{"formula": "Sc2Ir6B", "sg": "Fm-3m", "case": "(111) face, 13.8-Å-thick slab", "xc": "r2SCAN meta-GGA", "average nearest-neighbor distance [Å]": 2.237, "separation of the film's two opposite outermost atomic planes [Å]": 11.69, "minimum nearest-neighbour distance [Å]": 2.056}
{"formula": "InGaAs2", "sg": "Pmm2", "case": "neutral As-on-Ga antisite defect (As_Ga) (site 1 of 2), 24-atom simulation cell, with respect to the elemental phases", "xc": "r2SCAN meta-GGA", "defect formation enthalpy ΔHf [eV]": 2.22}
{"formula": "BaCaMnTe3", "sg": "Cmcm", "xc": "HSE06 hybrid DFT", "remark": "not the ground state", "unit cell dimension a [Å]": 4.595, "cell parameter along the b axis [Å]": 15.22, "lattice constant c [Å]": 11.83}
{"formula": "BaRhSbF", "sg": "P4/nmm", "xc": "PET-MAD-S 1.6 (machine-learned potential)", "atomic volume [A^3/atom]": 22.9}
{"formula": "FePt4Zn", "sg": "P4/mmm", "xc": "DFT (PBEsol)", "bulk modulus [GPa]": 240}
{"formula": "V10Mo", "sg": "C2/m", "case": "(001) surface, 5.6 Å film", "xc": "r2SCAN+SOC", "DOS within ~0.2 eV of EF [states/eV per atom]": 1.303}
{"formula": "TiCr2Mn", "sg": "F-43m", "case": "V substituting for Cr (next to 4 Cr and 4 Ti), 1 in 16", "xc": "DFT (PBEsol)", "DOS within ~0.4 eV of EF [states/eV per atom]": 0.761}
{"formula": "Cu3P", "sg": "P63cm", "case": "neutral Cu vacancy (site 4 of 4), 24-atom cell, P-rich", "xc": "r2SCAN meta-GGA", "defect formation enthalpy ΔHf [eV]": -0.38}
{"formula": "Mg3Pd", "sg": "P63/mmc", "case": "(11-20) surface, 11.5 Å film", "xc": "EAM (force field)", "surface energy [J/m²]": 0.47}
{"formula": "Zr2NbPt9", "sg": "P4/mmm", "case": "neutral Nb-on-Pt antisite defect (Nb_Pt) (site 2 of 4), 24-atom supercell", "xc": "DFT (PBEsol)", "DOS within ~0.4 eV of EF [states/eV per atom]": 0.579}
{"formula": "SnS", "sg": "P21/m", "measured": "SnS (orthorhombic (GeS-type, Pnma)): band gap 1.16 eV (single crystal, 20 K, x-polarised optical absorption)", "xc": "DD-RSH-CAM+SOC", "calculated maximum gap around the Fermi energy [eV]": 0.480, "calculated energy gap between occupied and unoccupied states [eV]": 0.480}
{"formula": "Y2GeCl2", "sg": "R-3m", "case": "isolated sheet, thickness of 2 layers", "xc": "vdW-DF2", "electron affinity (EA) [eV]": 4.46}
{"formula": "Sr2PtNi3Ge4", "sg": "P-4m2", "case": "neutral Sr interstitial, 30-atom cell", "xc": "r2SCAN meta-GGA", "maximum change in position of a host atom [Å]": 1.377}
{"formula": "RuS", "case": "isolated sheet", "xc": "DFT (PBEsol)", "electron work function [eV]": 4.73}
{"formula": "In3Al3Se2Te4", "sg": "Cm", "xc": "HSEsol", "calculated band gap [eV]": 1.83}
{"formula": "Ru5Ni3", "sg": "P3m1", "case": "(11-20) surface, 6.6 Å film", "xc": "DFT (PBEsol)", "surface energy [J/m²]": 3.25}
{"formula": "Ru2Co", "sg": "P-3m1", "xc": "HSE06 hybrid DFT", "DOS within ~0.4 eV of EF [states/eV per atom]": 0.544, "spin polarization P close to the Fermi level [%]": -4.23, "maximum site-projected spin moment [μB]": 2.088}
{"formula": "MgCd4Te5", "sg": "R3m", "case": "(11-20) surface, 9.2 Å film", "xc": "r2SCAN meta-GGA", "surface energy [J/m²]": 0.29}
{"formula": "Sc5Si2Bi", "sg": "Fmmm", "case": "Zn atom occupying a Si lattice site (Zn_Si), site fraction 1/8", "xc": "r2SCAN meta-GGA", "substitution energy [eV]": 1.12}
{"formula": "CrRh", "sg": "Cmmm", "case": "(100) surface, 5.7 Å film", "xc": "vdW-DF-C09", "remark": "doubtful: it includes the strain energy of another functional's geometry", "surface energy [J/m²]": 3.40}
{"formula": "Ag6TeO8", "sg": "R-3", "xc": "r2SCAN+D3(BJ)-ATM", "DOS within ~0.4 eV of EF [states/eV per atom]": 0.369}
{"formula": "HfZr2SnSe8", "sg": "P-3m1", "case": "neutral Sn-on-Hf antisite, 48-atom cell, from the pure elements", "xc": "PET-OMat-S+D3(BJ) (machine-learned potential)", "defect formation enthalpy ΔHf [eV]": 3.33}
{"formula": "RuCo2PtAl4", "sg": "P4/mmm", "xc": "MVS", "DOS within ~0.4 eV of EF [states/eV per atom]": 0.371}
{"formula": "VNbO4", "sg": "P-421m", "case": "(100) face, 7.0-Å-thick slab", "xc": "vdW-DF", "maximum site-projected spin moment [μB]": 1.612}